compound, space group, case, functional, remark, resistivity ρ at 300 K [uOhm cm], experiment
SrRuCuSi2, #119, -, DFT (PBEsol), -, 30.0, -
SrZn2, #141, -, DFT (PBEsol), -, 28.8, -
LaGeAl, #187, -, DFT (PBEsol), doubtful, 48.8, "LaGeAl (body-centred tetragonal, LaPtSi type, I41md): resistivity = 68 μΩ cm (single crystal, 300 K)"
ordered IrIn0.2Al0.8, #123, -, DFT (PBEsol), -, 6.8, -
CaPt3B, P4mm, on the lattice of LaPt3B, DFT (PBEsol), -, 17.9, -
Ta2NbCN2, Cm, -, DFT (r2SCAN), -, 25.8, -
ZnSc2Hf, P4/mmm, on the lattice of MgSc2Hf, DFT (r2SCAN), -, 81.8, -
TiNiB4, #65, -, DFT (PBEsol), -, 41.2, -
Au3Al, P-6m2, -, DFT (r2SCAN), -, 11.8, -
ZrCuGaAl, #47, -, DFT (r2SCAN), -, 15.5, -
Ta3In, #123, -, DFT (PBEsol), -, 26.4, -
hcp elemental cadmium, -, -, DFT (r2SCAN), -, 13.2, "resistivity = 6.83 μΩ cm (hcp, 293 K)"